DFT results

Within r2SCAN+rVV10, M'-YTaO4 (space group P2/c) is found to have an atomisation energy per atom of 7.63 eV atom⁻¹.
PdSe (space group P4₂/mbc) was studied in r2SCAN, where its unit-cell parameter c equals 7.058 angstrom. Experimentally, PdSe (P42/mbc) has a = 11.565, c = 6.998 Å.
ZnSe (using the r²SCAN-relaxed structure) was studied in G₀W₀@PBE, where its computed min. direct gap equals 2.47 eV. Experiment gives it a band gap of 2.67 eV (300 K, direct).
C14 LaOs₂ was studied in MS2, where its total magnetic moment per atom equals 0.0 μB/atom.
smithsonite (ZnCO3) (space group R-3c) was studied in r2SCAN, where its atomisation energy per atom equals 5.10 eV atom⁻¹.
Within BLYP, cubic Gd₂O₃ is found to have a computed min. direct gap of 3.12 eV. In the lab, Gd2O3 (C2/m) shows an optical gap of 5.1 eV (roughly, at an unstated temperature, by electron energy-loss spectroscopy, on a thinned polycrystal).
Within PBE+D3, brownmillerite-type Ca₂Fe₂O₅ is found to have a computed min. direct gap of 0.31 eV.
Within r2SCAN, pyrite-type MnSe2 (space group Pa-3) is found to have an atomisation energy per atom of 3.39 eV atom⁻¹.
Within HSE06, corrected for spin-orbit coupling, Sn2P2S6 (space group Pc) (remark: it relaxed far from the starting structure) is found to have a computed bandgap energy of 2.9 eV.
Within HSE06+D3, bertrandite Be₄Si₂O₇(OH)₂ is found to have a bulk elastic modulus of 75 GPa. In the lab, it shows a bulk modulus of 72 GPa (bertrandite, high-pressure X-ray diffraction).
BaAg2SnS4 (space group I222) was studied in optB88-vdW, where its lattice parameter a equals 6.886 angstrom, its unit-cell edge length b equals 7.255 angstrom and its unit-cell parameter c equals 8.133 angstrom. As measured, BaAg2SnS4 (I222) has a = 6.885, b = 7.122, c = 8.136 Å (single crystal, single-crystal X-ray diffraction, on the paper's own axes).
Within revPBE, NaBa₄Sb₃O₁₂ (space group Im-3m) is found to have a clamped-ion dielectric permittivity ε(∞) of 4.41.
Cu2CoSnS4 (space group I-42m) was studied in MS2, where its lattice parameter a equals 5.406 angstrom and its unit-cell parameter c equals 10.734 angstrom. Experiment gives it a = 5.396 Å (tetragonal).
Within rVV10, polydymite (Ni₃S₄) is found to have a mean atomic volume of 16 A^3/atom. As measured, Ni3S4 (Fd-3m) has a volume of 16.05 Å³/atom (diffraction).
Within vdW-DF2, Cu2CdSiS4 (space group Pmn21) is found to have a ΔHf of -0.6 eV atom⁻¹.
cubic BaTiO₃ was studied in HSEsol, where its computed min. direct gap equals 3.30 eV. As measured, BaTiO3 (Pm-3m) has a band gap of 3.41 eV (thermal gap from high-temperature equilibrium conductivity (above 600 C), conductivity minimum vs PO2).